Simulation summary

r2SCAN run on Mg2VIr3 (P4/mmm) finished: mass density = 13.07 g/cm3, energy above the convex hull of competing phases = 55 meV/atom, cohesive energy Ec = 5.38 eV/atom, N(EF) = 0.45 per eV per atom
G₀W₀@r²SCAN (with r²SCAN's spin-orbit coupling added) run on rhombohedral Cs4BaSr3Sb3AsO12 (R3, rhombohedral) finished: minimum vertical band gap from one-shot GW with spin-orbit coupling = 5.72 eV, computed G0W0+SOC direct–fundamental gap difference = 0.08 eV
r2SCAN run on cubic TaZn3 (Pm-3m, cubic) finished: V/N = 14.7 Å3/atom
HSE06 run on hexagonal W3MoTe8 (P6_3/mmc, hexagonal) finished: computed E_gap = 1.40 eV
r²SCAN+U run on monoclinic K3Ni5O10 (Cm, monoclinic) finished: B0 = 97 GPa
HSE06 run on BiScO3 (R3c) finished: computed E_gap = 4.29 eV
r2SCAN run on hexagonal Li2Ti3Sb3 (P6_3/mcm, hexagonal), (10-10) slab finished: surface energy = 0.55 J/m2
r²SCAN+rVV10 run on orthorhombic NaLiCa4Sb2O2 (Pmm2, orthorhombic) finished: E_f = -1.85 eV/atom
G₀W₀@r²SCAN run on Ga2AlP3 (P3m1) finished: computed minimum direct gap minus fundamental gap from G0W0, excluding exciton binding = 0.52 eV
r²SCAN+rVV10 run on rhombohedral Pt4SnGe3Te4 (R3, rhombohedral), (21-31) slab (remark: may be polar) finished: surface energy = 1.19 J/m2
Boltzmann equation in the hybrid HSE06 run on Si7P8 (C2/m), temperature: 300 finished: orientationally averaged κph at room temperature from the BTE with HSE06 force constants = 30.45 W/(m·K), smallest principal value of the lattice thermal conductivity tensor at room temperature (HSE06) = 2.25 W/(m·K), κ_lat anisotropy (most conductive over least conductive direction) at room temperature in HSE06 = 27.8, mean relative phonon linewidth at room temperature (HSE06) = 0.4 %, κC/(κP + κC) at room temperature (phonon BTE, HSE06) = 1.00 %
Boltzmann equation in r²SCAN, with Cu's mass set to 7 run on Cu2BeSiS4 (I-4), temperature: 300, mass of: Cu, mass: 7.0 finished: directionally averaged κL at room temperature from the r2SCAN phonon BTE with one element's mass altered = 42.98 W/(m·K), lattice thermal conductivity along the most conductive direction at room temperature (BTE, r2SCAN, atomic mass of one element changed) = 45.75 W/(m·K), lattice thermal conductivity along the least conductive direction at room temperature (BTE, r2SCAN, one element's atomic mass modified) = 41.59 W/(m·K), ratio of κph along the most conductive direction to that along the least conductive at room temperature with one element assigned a different mass (Boltzmann transport, r²SCAN meta-GGA) = 1.10, r2SCAN BTE isotope-pure κph at room temperature, averaged over directions, with one element assigned a different mass = 43.84 W/(m·K), r²SCAN BTE mode-averaged phonon linewidth normalized by frequency at room temperature with mass substitution on one element = 1.39 %
r²SCAN+rVV10 run on rhombohedral VW2B6 (R-3m, rhombohedral) finished: modulus of rigidity (G) = 246 GPa, Young's modulus E = 590 GPa
HSE06 run on orthorhombic Cs2Pd3Te4 (Fmmm, orthorhombic) finished: V/N = 35.2 Å3/atom
HSE06 run on rhombohedral Cd4ZnO5 (R3m, rhombohedral) finished: computed E_gap = 1.10 eV; vs expt.: Cd0.8Zn0.2O (alloy, Fm-3m): optical gap 2.52 eV (film, Optical gap)
Boltzmann equation in r²SCAN+U run on rhombohedral Cu2O3 (R-3c, rhombohedral) finished: wave-like tunneling fraction of the lattice thermal conductivity at room temperature from the Boltzmann transport equation with r2SCAN+U = 0.78 %, mode-averaged phonon linewidth normalized by frequency at room temperature in r2SCAN with a Hubbard U correction = 0.8 %
linear response in r²SCAN run on rhombohedral AlTi4N5 (R-3m, rhombohedral), spin-orbit: if heavy finished: λ = 0.67
r2SCAN run on Al4C2SeS (I-4) finished: mass density = 3.19 g/cm3, energy above the convex hull of competing phases = 8 meV/atom, cohesive energy Ec = 5.02 eV/atom
optB86b-vdW run on GaSiTe (R-3m) finished: V/N = 26.8 Å3/atom
r2SCAN run on NaCl-type ScSe finished: mass density = 5.06 g/cm3, energy above the convex hull of competing phases = 33 meV/atom, N(EF) = 0.59 per eV per atom
r²SCAN+U run on langbeinite-type Tl2Ni2(SO4)3, temperature: 300 (remark: without scattering by spins) finished: phonon thermal conductivity κph in the direction where it is highest, from the Boltzmann equation with r2SCAN+U at room temperature = 0.83 W/(m·K), κl,avg (300 K, isotopically pure, BTE, r²SCAN+U) = 0.84 W/(m·K), r2SCAN+U phonon thermal conductivity in the a direction at room temperature from Boltzmann transport theory = 0.83 W/(m·K), lattice thermal conductivity along the b axis at room temperature (BTE, r2SCAN+U) = 0.83 W/(m·K), lattice thermal conductivity along the c axis at room temperature (BTE, r2SCAN+U) = 0.83 W/(m·K)
r2SCAN run on rhombohedral Mo2CH (R-3m, rhombohedral), (10-14) slab finished: WF = 4.09 eV
r²SCAN, for the best-conducting or the mean polarisation run on Bi4Sc2In6Ga4O21 (Cm) finished: interband onset energy (interband ε₂ = 1, best-conducting or average polarisation) = 2.04 eV, lowest plasmon energy for the most conductive or the average polarisation = 1.87 eV
r2SCAN run on orthorhombic RuOsSi4 (Cmce, orthorhombic), (1 1 0) slab finished: surface energy = 1.63 J/m2
r2SCAN run on monoclinic Na3Zr4Se7 (C2/m, monoclinic), (3 1 1) slab finished: WF = 3.23 eV
HSE06 run on HfZrTa2O9 (Pm) finished: total magnetic moment per atom = 0.00 μ_B/atom
r2SCAN run on jacutingaite-type HgPd2Se3 finished: V/N = 21.2 Å3/atom
HSE06, on the structure from r²SCAN+U, of the electrons alone, at long wavelengths run on TiVO3 (R3c) finished: optical anisotropy Δn = 0.061, index of refraction = 3.075
r2SCAN run on tetragonal Na2HgSiO4 (I-4, tetragonal) finished: total magnetic moment per atom = 0.00 μ_B/atom
r2SCAN run on tetragonal Pb3SeS2 (I4/mmm, tetragonal) finished: modulus of rigidity (G) = 30 GPa, Young's modulus E = 75 GPa
perturbation theory (r²SCAN) run on hexagonal BaAgP (P6_3/mmc, hexagonal), temperature: 600, bands: hse06, carriers: holes, doping: 19 finished: ε∞ (AMSET input) = 10.8
r²SCAN+rVV10 run on orthorhombic HgSn8 (Pmm2, orthorhombic) finished: mass density = 6.35 g/cm3, energy above the convex hull of competing phases = 62 meV/atom, cohesive energy Ec = 3.10 eV/atom